formula	space group	case	theory	remark	result	lab value
LaSc2S4I	P4/mmm	on the lattice of LaSc2S4Br	PBEsol	-	average distance from each atom to its closest neighbor 2.552 Å; avg. NN distance at the I site (2 neighbors) 2.720 Å	-
Sr2HfRuO6	P4/mcc	+2.4% biaxial strain in the (001) plane	PBE	doubtful: the run may have ended in a false, metastable or unconverged electronic or spin state	total magnetic moment per atom 0.09 μ_B/atom	-
Ga3AlP4	P3m1	+2% uniaxial strain along [0001]	rSCAN	-	hole effective mass (harmonic mean over directions) 0.296 m₀; strain energy Es 4.524 meV/atom; σ_uniaxial (tensile > 0) 3.565 GPa	-
VSi5C6	P3m1	ferromagnetic (10-10) sheets with alternating magnetization	LDA	-	calculated E_gap 0.00 eV	-
K4Na2Ni2O5	P42/mnm	-	PBE+U	-	total magnetic moment per atom 0.00 μ_B/atom	-
SnTe2	Fd-3m	biaxial ε∥ = +1.5%, (001) plane	LDA	-	mean atomic volume 29.9 Å^3/atom	-
ordered ZnSe0.5Te0.5	R3m	+1.5% biaxial strain in (0001), no Poisson relaxation	HSE06@PBE	-	calculated minimum direct band gap 1.359 eV	unstrained ZnSe0.5Te0.5 (alloy, F-43m): band gap = 2.3 eV
NbN	I41md	-	PET-MAD-S 1.6+D3(BJ) (machine-learned potential)	-	mean atomic volume 10.8 Å^3/atom	NbN (Fm-3m): volume = 10.47 Å³/atom (diffraction)